Compound & Symmetry & Case & Functional & Result & lab value \\
\hline
PdSb2 & Pa-3 & - & PBEsol with the coupling to phonons & Sommerfeld coefficient γ 2.83 mJ/(mol K²) & - \\
InNbO₄ (indium niobate) & P2/c, no. 13 & - & DD-r²SCANH with spin-orbit coupling & excess of the least direct gap over the band gap by DD-r2SCANH 0.15 eV & - \\
Li₂LaGa₄ & R3̄m, no. 166 & - & linear response in r²SCAN & electron-phonon coupling λ in r2SCAN, with any correction for spin-orbit coupling 0.37 & - \\
HfSn & P2₁3, no. 198 & - & r2SCAN meta-GGA & magnetic moment 0.00 μB/atom & - \\
BiTeI & P3m1 & - & r²SCAN+D4 & bulk modulus 18 GPa & bulk modulus 20.5 GPa (third-order Birch-Murnaghan fit) \\
SnGeO4 & Cmmm & - & r²SCAN's bands fitted to HSE06's (with spin-orbit coupling) & band gap of the bands used, in HSE06 with spin-orbit coupling 2.97 eV & - \\
ordered Mg₀.₈Hg₀.₂Se & R3m, no. 160 & - & HSE06 hybrid DFT & lattice thermal conductivity in its best direction at 300 K by the Boltzmann equation in HSE06 6.48 W/(m K) & - \\
Sc₅Pt₂ & C2/c, no. 15 & - & r2SCAN meta-GGA & formation energy -0.86 eV/atom & - \\
Sr₃Ga₂O₆ & I4/mmm, no. 139 & - & HSE06 hybrid DFT & calculated least direct gap 3.57 eV; calculated band gap with spin-orbit coupling 2.85 eV & - \\
Tl₂HgSnTe₄ & I4̄2m, no. 121 & - & r2SCAN meta-GGA & bulk modulus 23 GPa & - \\
BaAgO2 & P4/mmm & (100) surface & r2SCAN meta-GGA & surface energy 0.82 J/m2 & - \\
Zr₂Mn₃Ni & R3̄m, no. 166 & - & r2SCAN meta-GGA & shear modulus 82 GPa; Young's modulus 197 GPa & - \\
In2GeS & I-42d & - & HSE06 hybrid DFT & complexity factor of the holes in HSE06 2.0; hole mass in HSE06, in the lightest direction 0.97 mₑ; hole mass in HSE06, in the heaviest direction 1.33 mₑ; least vertical distance from the holes' band to the next, near its edge, in HSE06 0.05 eV; assured complexity factor of the holes in HSE06 1.7; assured density-of-states mass of the holes in HSE06 1.66 mₑ & - \\
BaCuSiTe₃ & Pc, no. 7 & - & an optimally tuned hybrid (PBE-based) & tuned share of exact exchange at short range 33.0 %; spread of the Wannier function that it's tuned on 3.49 Å² & - \\
HgZn3O4 & Pmn21 & (010) surface & r2SCAN meta-GGA & ionization potential 5.90 eV & - \\
Ta₄MoC₄(011̄3) surface & P3m1, no. 156 & - & r2SCAN meta-GGA & surface energy 1.84 J/m2 & - \\
KNbO₃ (potassium niobate) & Amm2, no. 38 & (100)-oriented surface & r²SCAN+rVV10 & ionization potential 4.88 eV & - \\
delafossite AgScO₂ & - & - & r2SCAN meta-GGA & density 5.57 g/cm³; energy above competing phases -32 meV/atom; cohesive energy 5.64 eV/atom & - \\
Cd₃Te₂S(011̄4) surface & P3m1, no. 156 & - & r²SCAN+rVV10 & surface energy 0.37 J/m2 & - \\
Zr₄GaN₂ & Cmcm, no. 63 & - & r2SCAN meta-GGA & bulk modulus 176 GPa & - \\
Li2NiMn(PO4)2 & Pmc21 & - & derived from displacements and Berry phases for the dielectric response (r²SCAN+U) & lowest polar vibration 143 cm⁻¹ & - \\
face-centered cubic praseodymium(331) surface & - & - & r²SCAN+rVV10 & work function 3.02 eV & Pr (hexagonal, P63/mmc): work function 2.7 eV (photoelectric) \\
Ba₂Bi₃ & Immm, no. 71 & - & DFT (PBEsol) & resistivity at 300 K 82.2 μΩ cm & - \\
Zr₂TcIn & P4/mmm, no. 123 & - & r2SCAN meta-GGA & magnetic moment 0.00 μB/atom & - \\
FeB₂ (iron diboride) & Pnma, no. 62 & - & DD-r²SCANH & excess of the least direct gap over the band gap by DD-r2SCANH 0.28 eV & - \\
ordered TiGe₀.₂₅Si₀.₇₅ & P2₁/m, no. 11 & - & r2SCAN meta-GGA & magnetic moment 0.00 μB/atom & - \\
ordered PdIn₀.₅Al₀.₅(103) surface & P4/mmm, no. 123 & - & DFT (PBEsol) & surface energy 1.30 J/m2 & - \\
Y₂In & P6₃/mmc, no. 194 & - & r2SCAN meta-GGA & density 5.70 g/cm³; energy above competing phases -3 meV/atom; cohesive energy 4.04 eV/atom; states at Fermi level 0.59 per eV per atom & - \\
rhombohedral bismuth ferrite & - & gap: G0W0, wavelength: 193, thickness: 500 & r²SCAN with independent particles and G0W0's gap, at long wavelengths & long-wave refractive index by independent particles 2.57; long-wave birefringence by independent particles 0.123 & size of the birefringence 0.34 (at 550 nm, optically negative, 297 K, retardation measured on an oblique cut); BiFeO3 (R3c): refractive index 3.22 (at 600 nm, 298 K, polycrystalline film, graded-index model, spectroscopic ellipsometry) \\
Ta₃O₂ & Aem2, no. 39 & - & HSE06 hybrid DFT & formation energy -1.60 eV/atom & - \\
PtAu₃ & P4/mmm, no. 123 & - & r2SCAN meta-GGA & magnetic moment 0.00 μB/atom & - \\
epsilon-silver vanadium oxide & - & - & r²SCAN+D4 & largest acousto-optic figure of merit for longitudinal sound 41.21 10⁻¹⁵ s³/kg; largest Brillouin figure n⁷p²/ρv 2332.1 10⁻⁹ m² s/kg; change of the mean refractive index with pressure 24.12 10⁻³ per GPa; largest stress-optic coefficient 13.6 per TPa & - \\